Computed values

Bi3W2AsO12 [P1] by r2SCAN meta-GGA => density 8.37 g/cm3, energy relative to the most stable decomposition products 15 meV/atom, cohesive energy Ec 5.12 eV/atom
Y2FeSi2 [C2/m, no. 12] by r2SCAN meta-GGA => maximum on-site magnetic moment 2.41 μ_B, net magnetization 0.00 T, absolute spin polarisation at the Fermi level 0.00 %, energy gain of the FM state over the most stable alternative spin configuration -73 meV per magnetic atom
Mg2SnSiP4 [I-4, no. 82] by strained cells' stresses (r2SCAN) => longitudinal elastic modulus (AMSET input) 116 GPa
sulvanite-type Cu3VTe4 [P-43m] by QSGW => smallest direct gap from quasiparticle self-consistent GW 1.25 eV
LiAsTeO6 [P-31c, no. 163] by HSE06 hybrid DFT => wavenumber of the most intense infrared band (HSE06) 565 cm-1, IR intensity of the strongest mode (HSE06) 2365 km/mol per formula unit, ΣI_IR/V (all modes, HSE06) 56.25 km/mol per Å³, HSE06 IR intensity ratio I_max/ΣI 42 %, highest Γ-point phonon frequency without LO–TO splitting (HSE06) 769 cm-1
Au2Cd3 [I4/mmm], (110) surface by r2SCAN meta-GGA => surface energy per unit area 0.54 J m-2
YHfPt6 [P4/mmm, no. 123] by r2SCAN meta-GGA => density 17.97 g/cm3, energy relative to the most stable decomposition products -4 meV/atom, cohesive energy Ec 6.69 eV/atom, electronic density of states at the Fermi level N(EF) 0.40 per eV per atom
ZnGa2O4 [Fd-3m, no. 227], temperature: 300 by Boltzmann equation in PET-OMat, on a structure that the potential relaxed and DFT didn't => coherence fraction κC/κL at room temperature (MLIP, BTE) 4.00 %, fraction of the scattering of heat-carrying phonons arising from four-phonon (4ph) processes at room temperature in a Boltzmann transport calculation with a machine learning interatomic potential (MLIP) 4.0 %, mean free path above which phonons carry half of the heat at room temperature (Boltzmann transport, machine-learned potential) 109.7 nm, aa component of the lattice thermal conductivity tensor at room temperature (phonon Boltzmann equation, ML interatomic potential) 18.59 W/m-K, lattice contribution to the thermal conductivity along b at room temperature (Boltzmann transport, ML interatomic potential) 18.59 W/m-K, c-axis lattice thermal conductivity at room temperature from the Boltzmann transport equation with a machine-learned potential 18.59 W/m-K [observed: thermal conductivity = 22.13 W/(m K) (spinel, single crystal, 298 K), thermal conductivity = 22.9 W/(m K) (single crystal, 295 K, 2-omega method)]